With HSE06 hybrid DFT, we obtain for ordered MgSe₀.₈Te₀.₂ (R3m, #160) an electron effective mass m* of 0.21 m_e.
Calculations on intermetallic TiSn₂ (I4/mcm, #140) with HSE06 hybrid DFT (remark: without LO-TO splitting) yield a highest optical phonon frequency at Γ of 293 cm⁻¹.
With MACE-MPA-0 (machine-learned potential), we obtain for GaCoF6 (R-3) a lowest optical-branch frequency at the BZ center (negative for an imaginary mode) of 97.07 cm⁻¹.
Calculations on the lead hafnium titanium oxide Pb₂HfTiO₆ (Imm2, #44) (pressure: 4 GPa) with HSE06 hybrid DFT yield a lowest optical-branch frequency at the BZ center (negative for an imaginary mode) of 40.56 cm⁻¹.
With HSE06 hybrid DFT, we obtain for the scandium lithium sulfide ScLiS₂ (P3m1, #156) a calculated VBM–CBM gap of 2.94 eV.
With HSE06 hybrid DFT, we obtain for CsLiGeF₆ (P312, #149) (ε_biax = -3% in the (0001) plane) a lattice parameter a of 5.073 Å, a cell length c of 6.633 Å, a density of 3.667 g cm⁻³, a mean distance to the closest neighbouring atom of 1.955 Å, a distance from fluorine to the closest atom in its first coordination shell of 1.802 Å and a longest F bond length in the first coordination shell of 1.802 Å.
With HSE06+BSE, we obtain for LiSc2TaO6 (P21/c) an Eb (lowest direct exciton) of 0.657 eV, a first bright exciton energy EX of 5.066 eV and a refractive index n at 589 nm with electron-hole interaction of 2.208.
With mBEEF, we obtain for intermetallic Ag₈Al (I4/mmm, #139) a calculated VBM–CBM gap of 0.00 eV.
With PET-MAD-S 1.6 (machine-learned potential), we obtain for K2HgSe (Fm-3m) a Voigt–Reuss–Hill shear modulus of 8.33 GPa, an aggregate Young's modulus Y (VRH) of 21.74 GPa, a stiffness matrix element C11 of 27.23 GPa, a stiffness matrix element C12 of 14.34 GPa, a stiffness matrix element C44 of 9.88 GPa and a Hill-averaged Poisson ratio of 0.306.
Calculations on the calcium zirconium lead oxide CaZrPbO₅ (P1̄, #2) with HISS+SOC yield a calculated VBM–CBM gap of 3.79 eV.
When unstrained PtS (P42/mmc) is measured, the volume is 18.36 Å³/atom (diffraction). Calculations on PtS (platinum(II) sulfide) (P4₂/mmc, #131) (-1.5% axial strain in the [100] direction) with PBEsol0+SOC yield a volume of 18.0 Å³ per atom.
With r2SCAN meta-GGA, we obtain for ordered WSi₀.₇₅Ge₁.₂₅ (Imm2, #44) (pressure: 10 GPa) a lattice parameter a of 4.572 Å, a lattice parameter b of 9.144 Å, a cell length c of 7.929 Å, a density of 11.85 g cm⁻³, a mean distance to the closest neighbouring atom of 2.597 Å and a distance from germanium to the closest atom in its first coordination shell of 2.583 Å.
Calculations on Hg₆S₃Se₂Te (P4̄m2, #115) with DFT (PBEsol) (remark: metallic, and in good metals electrons carry most of the heat; the lattice part leaves out scattering by electrons, so may be too high) yield a lowest optical-branch frequency at the BZ center (negative for an imaginary mode) of 13.02 cm⁻¹, an average lattice thermal conductivity at room temperature of 0.469 W/mK, a 300 K lattice thermal conductivity (LTC) transverse to the c axis of 0.517 W/mK, a lattice thermal conductivity κL along c at room temperature of 0.373 W/mK and a directionally averaged lattice thermal conductivity at room temperature without isotope scattering of 0.471 W/mK.
Calculations on BeZnGe₂N₄ (I4̄, #82) with DFT (PBEsol) yield a calculated VBM–CBM gap of 2.38 eV.
With PET-OMat-S (machine-learned potential), we obtain for the niobium vanadium selenide NbV₃Se₁₀ (P1, #1) a Voigt–Reuss–Hill shear modulus of 24.40 GPa, an aggregate Young's modulus Y (VRH) of 63.64 GPa, a Γ-point frequency of the computational cell's topmost phonon branch of 275.7 cm⁻¹, a mixing enthalpy with respect to C2/c Nb₂Se₅ and C2/c V₂Se₅ of 11.95 meV/atom, a Hill-averaged Poisson ratio of 0.304 and a longitudinal sound speed in the polycrystalline material of 3.965 km/s.
Calculations on the lithium lead sulfide Li₂Pb₂S₃ (C2/m, #12) with DFT-LDA (remark: doubtful: it relaxed to a cell whose proportions differ from the given one's by over 8%) yield a volume of 21.1 Å³ per atom.
Calculations on MoFe3 (I4/mmm) with DFT (PBEsol) (remark: doubtful) yield a bulk modulus K of 253 GPa.
With rVV10, we obtain for ScSb₂Se₂S₂Br (C2/m, #12) (-1% axial strain in the [010] direction) a lowest optical-branch frequency at the BZ center (negative for an imaginary mode) of 47.56 cm⁻¹.
With HSE06 hybrid DFT, we obtain for intermetallic Ba₅In (P4/mmm, #123) (ε_biax = +1.2% in the (100) plane) a calculated VBM–CBM gap of 0.00 eV.
Calculations on Mg2Sn2Se3Te (Cm) with DFT (PBEsol) yield a lowest optical-branch frequency at the BZ center (negative for an imaginary mode) of 62.80 cm⁻¹.
Calculations on LaLuCu₂O₂Te₂ (P4mm, #99) with r2SCAN meta-GGA yield a lowest optical-branch frequency at the BZ center (negative for an imaginary mode) of 36.59 cm⁻¹.
Calculations on LiKSO4 (I-4) with PBEsol+D3 (remark: doubtful) yield a directionally averaged hole effective mass (harmonic mean) of 9.033 m_e.
With r2SCAN meta-GGA, we obtain for the calcium platinum oxide Ca₃PtO₄ (I4/mmm, #139) (remark: doubtful: two programs disagree under PBEsol) a formation energy from the elements of -2.45 eV/atom.
Calculations on the potassium magnesium gold selenide KMgAuSe₂ (P2/c, #13) with optB86b-vdW yield a volume of 27.0 Å³ per atom.